First-principles data

According to GLLB-SC, CdMgGe2P3As (P1, #1) has an electron band mass of 0.14 m0.
At the r2SCAN level, Al4NP3 (Cm, #8) shows a ρ_calc of 2.545 g/cm³, a mean nearest-neighbour distance of 2.138 Å, a cell parameter a of 12.20 Å, a b-axis lattice constant of 3.675 Å, a c of 6.365 Å and a cell angle beta (conventional cell) of 100.7 °.
At the rev-vdW-DF2 level, InTlBa2Sb2 (Cm, #8) (remark: doubtful) shows an electron band mass of 0.43 m0.
At the BEEF-vdW level, Mg3STe2 (Imm2) shows a lowest q = 0 optical phonon frequency ν_opt (minus sign if imaginary) of 68.83 cm⁻¹.
According to vdW-DF-C09, Bi2In2S5 (P-3m1, #164) has an average volume per atom of 24.1 A^3/atom.
At the r2SCAN level, Y2S2Se (Immm, #71) shows a calculated E_g^dir of 2.618 eV.
At the HSE06 level, LiCuIn2Te4 (I-4) shows a calculated VBM–CBM gap of 1.58 eV.
At the PBEsol level, VFe2Ga (Fm-3m) shows a heat of formation of -0.37 eV/atom.
At the HSE06 level, CuMgNaF6 (P312, #149) (remark: doubtful) shows a hole conductivity effective mass (directional harmonic mean) of 7.312 m0.
According to PET-OMAD-S (machine-learned potential), Tl2SCl6 (Fm-3m, #225) has an average volume per atom of 24.6 A^3/atom.
At the rVV10 level, PtPd2Fe (P4/mmm, #123) (remark: doubtful: it includes the strain energy of another functional's geometry) shows an energy relative to the composition-weighted average of FePt3 and FePd3 in their Pm-3m forms of -9.721 meV/atom.
At the optB86b-vdW level, Zr3S2Se4 (P-3m1) (remark: doubtful: the gap is so narrow that the bands may be crossed or inverted) shows a calculated VBM–CBM gap of 0.12 eV.
At the HSE06 level, AlPt2TiSr (I-4m2, #119) shows a calculated VBM–CBM gap of 0.00 eV.
At the HSE06 level, CdSiF6 (Fm-3m, #225) shows a lowest q = 0 optical phonon frequency ν_opt (minus sign if imaginary) of -47.91 cm⁻¹.
According to r2SCAN, ZnO (P42/mnm) (+1.6% uniaxial strain along [001]) has an average volume per atom of 12.4 A^3/atom. When unstrained ZnO (P63mc) is measured, the volume is 11.90 Å³/atom (293 K, diffraction).
According to r2SCAN, Ag4Mg2Si2SeS7 (Pm, #6) has an ε(0) of 7.8.
According to r2SCAN, Al3W3Nb2TaTi3 (Imm2, #44) ((001) biaxial strain, ε = +1%) (remark: without LO-TO splitting) has a maximum zone-center phonon frequency (no LO-TO splitting) of 342 cm⁻¹.
At the PBEsol level, thortveitite-type indium pyrosilicate shows a heat of formation of -2.32 eV/atom.
At the r2SCAN+D3(BJ) level, SnCa6O8 (Fm-3m, #225) shows an average volume per atom of 14.3 A^3/atom.
At the r2SCAN level, ZrTa2Ru6In3 (Cmmm) shows a calculated VBM–CBM gap of 0.00 eV.
At the PBEsol level, RhLaP (I4_1md, #109) shows a phonon-limited basal-plane resistivity at room temperature of 75.48 μΩ·cm, a c-axis resistivity due to electron-phonon scattering at room temperature of 100.8 μΩ·cm, an electron-phonon coupling constant λ of 0.644 and an electron mean free path at room temperature of 2.616 nm. In the lab, RhLaP (I41md) shows an electron–phonon coupling constant of 0.52 (by McMillan's formula, review quoting the group's 2014 measurements).
According to HSE12s, Al3In2P4As (R3m, #160) (same cell size and shape as In2Ga3P4As) has a calculated E_g^dir of 1.828 eV.
At the MACE-MPA-0 (machine-learned potential) level, CdSnGeZnO4 (Pm) shows an isotropic shear modulus μ (Hill approximation) of 16.78 GPa, a modulus of elasticity (Hill average) of 43.13 GPa, a maximum zone-centre vibrational frequency of the computational cell of 535.8 cm⁻¹, a Poisson's ratio (Voigt–Reuss–Hill average) of 0.285, a longitudinal wave velocity of the polycrystalline aggregate of 3.173 km/s and a polycrystalline transverse sound velocity of 1.740 km/s.
At the LDA level, Al3Co (P6_3/mmc, #194) shows a DOS within ~0.2 eV of E_F of 0.198 states/eV per atom.